Simulation summary

Within HSE, FeCoSi (Pnma) is found to have a density of states within about 0.4 eV of the Fermi energy of 0.257 states/eV per atom, a spin polarization near E$_{F}$ of -19.85 % and a maximum spin magnetic moment on a single atom of 3.017 μB. Within OFR2, an As dopant on a S site (As$_{S}$) (site 2 of 2) in Pt$_{3}$S$_{2}$Se$_{2}$Te$_{2}$ (P3m1) (substitution level 1/8) is found to have a density of states within about 0.4 eV of the Fermi energy of 0.284 states/eV per atom. Within HSE, a substitutional Mo atom (Mo$_{Ir}$) in face-centered cubic Ir (substitution level 1/27) is found to have a density of states within about 0.4 eV of the Fermi energy of 0.594 states/eV per atom. A Mg dopant on a Nb site (Mg$_{Nb}$) (site 2 of 2) in 1T''-NbTe$_{2}$ (substitution level 1/9) was studied in HSE, where its density of states within about 0.4 eV of the Fermi energy equals 0.377 states/eV per atom. CuNiCo6Al4 (I4/mmm) was studied in optB86b-vdW, where its density of states within about 0.4 eV of the Fermi energy equals 0.987 states/eV per atom, its spin polarization near E$_{F}$ equals -33.42 % and its maximum spin magnetic moment on a single atom equals 0.646 μB. Within r²SCAN, a Sb dopant on a Bi site (Sb$_{Bi}$) in BaPd$_{4}$BiP$_{2}$ (P4/mmm) (substitution level 1/4) is found to have a density of states within about 0.4 eV of the Fermi energy of 0.573 states/eV per atom. rock-salt HgTe (Fm$\bar{3}$m) was studied in LDA, where its density of states within about 0.4 eV of the Fermi energy equals 0.510 states/eV per atom. Ge substituting for Al (next to 2 Co, 2 Ni and 4 Pt) in CoPt3Ni2Al6 (C2/m) (1 in 12) was studied in GGA-PBEsol (remark: not the ground state), where its density of states within about 0.4 eV of the Fermi energy equals 0.445 states/eV per atom, its spin polarization near E$_{F}$ equals -9.65 %, its total spin magnetic moment of the cell equals 1.551 μB and its maximum spin magnetic moment on a single atom equals 0.717 μB. A neutral Nb-on-W antisite in Nb6WAl (Pm-3) (32-atom cell) was studied in OFR2, where its density of states within about 0.4 eV of the Fermi energy equals 0.873 states/eV per atom. As measured, CoNi (alloy, Fm-3m) has an ordered moment of 1.8 μB (for Co, neutron diffuse scattering). Within r²SCAN, L10 CoNi (P4/mmm) is found to have a density of states within about 0.4 eV of the Fermi energy of 0.807 states/eV per atom, a spin polarization near E$_{F}$ of -69.19 % and a maximum spin magnetic moment on a single atom of 1.970 μB. YNi$_{4}$Cu$_{8}$ (C2/m) was studied in LDA, where its density of states within about 0.4 eV of the Fermi energy equals 0.611 states/eV per atom. An In dopant on an Al site (In$_{Al}$) (site 3 of 5) in TiAl$_{3}$ (I4/mmm) (8.33% In doping) was studied in HSE, where its density of states within about 0.4 eV of the Fermi energy equals 0.292 states/eV per atom. A Ga dopant on a Si site (Ga$_{Si}$) in YCuSi (Pmmm) (substitution level 1/8) was studied in GGA-PBEsol, where its density of states within about 0.4 eV of the Fermi energy equals 0.513 states/eV per atom. A Hf dopant on a Zr site (Hf$_{Zr}$) in ZrNi$_{4}$P$_{2}$ (P4$_{2}$/mnm) (substitution level 1/4) was studied in r²SCAN (remark: doubtful: the average over energy may be far from the value at the Fermi level itself, and can even change the other way), where its density of states within about 0.4 eV of the Fermi energy equals 0.671 states/eV per atom. A neutral Pd-on-Ge antisite (Pd$_{Ge}$) (4-fold site) in La$_{2}$Pd$_{4}$InGe$_{3}$ (P$\bar{4}$m2) (supercell size: 30 atoms) was studied in GGA-PBEsol, where its density of states within about 0.4 eV of the Fermi energy equals 0.636 states/eV per atom. Nb substituting for Ta (site 1 of 3) in Ta5Al3 (Cmmm) (1 in 20) was studied in r²SCAN, where its density of states within about 0.4 eV of the Fermi energy equals 0.564 states/eV per atom. A Mo dopant on a Sc site (Mo$_{Sc}$) (12-fold site) in Sc$_{4}$CSe$_{3}$ (Cmmm) (substitution level 1/16) was studied in v2-sregTM, where its density of states within about 0.4 eV of the Fermi energy equals 0.376 states/eV per atom. Within r²SCAN, a Ca dopant on a Ba site (Ca$_{Ba}$) in BaLaZn$_{4}$ (P6/mmm) (25% Ca doping) is found to have a density of states within about 0.4 eV of the Fermi energy of 0.685 states/eV per atom. WAl$_{4}$ (Cm) was studied in r²SCAN, where its density of states within about 0.4 eV of the Fermi energy equals 0.305 states/eV per atom. Within GGA-PBEsol, ZrNi$_{5}$Zn$_{7}$ (C2) is found to have a density of states within about 0.4 eV of the Fermi energy of 0.572 states/eV per atom. Within SOGGA, BaRuIrAs$_{2}$ (I$\bar{4}$m2) is found to have a density of states within about 0.4 eV of the Fermi energy of 0.450 states/eV per atom. Within r2SCAN+SOC, Ga$_{4}$N$_{2}$PSb (Pmm2) is found to have a density of states within about 0.4 eV of the Fermi energy of 0.155 states/eV per atom. VPt14Zn (P4/mmm) was studied in r²SCAN, where its density of states within about 0.4 eV of the Fermi energy equals 1.042 states/eV per atom. A neutral missing Sc atom (v$_{Sc}$) (next to 2 P, 1 S and 3 Se) in Sc$_{4}$PSe$_{2}$S (P2/m) (supercell size: 32 atoms) was studied in HSE, where its density of states within about 0.4 eV of the Fermi energy equals 0.328 states/eV per atom.